{"compound": "CuPt-ordered GaP0.5As0.5", "system": "(11-20) surface plane, 4.0 Å thin film", "method": "r2SCAN", "surface energy σ [J m-2]": 0.6}
{"compound": "InSbSeTe2", "space_group": "#160", "system": "2D slab, 1 ML", "method": "revPBE+D3(BJ)", "directionally averaged hole effective mass (harmonic mean) [m0]": 0.365}
{"compound": "3C-CSi", "system": "(110) surface plane, film thickness: 12.3 Å, termination: H", "measured": "bulk CSi (cubic, F-43m): smallest direct gap = 6.0 eV (300 K)", "method": "PBE0@PBE", "computed minimum direct band gap [eV]": 3.402}
{"compound": "CaF2HfO2", "space_group": "#160", "method": "PBEsol", "formation enthalpy [eV/atom]": -3.7}
{"compound": "ordered Ge0.375Si0.625", "space_group": "#156", "system": "neutral Si vacancy (site 4 of 5), calculated in a cell of 32 atoms", "method": "PBE", "remark": "doubtful", "net μ_spin per cell [μ_B]": 0.336, "highest spin moment of any atom [μ_B]": 0.031}
{"compound": "Br2Pb", "space_group": "#64", "system": "2D slab, layer count 3", "method": "r2SCAN+rVV10", "VBM depth below vacuum [eV]": 7.1}
{"compound": "InO4ScZn", "space_group": "#74", "system": "neutral Zn-on-Sc antisite defect, calculated in a cell of 28 atoms", "method": "PBE", "highest spin moment of any atom [μ_B]": 0.112}
{"compound": "AlSb", "space_group": "#216", "measured": "volume = 28.86 Å³/atom (diffraction)", "method": "PBE+D3", "average volume per atom [Å3/atom]": 30}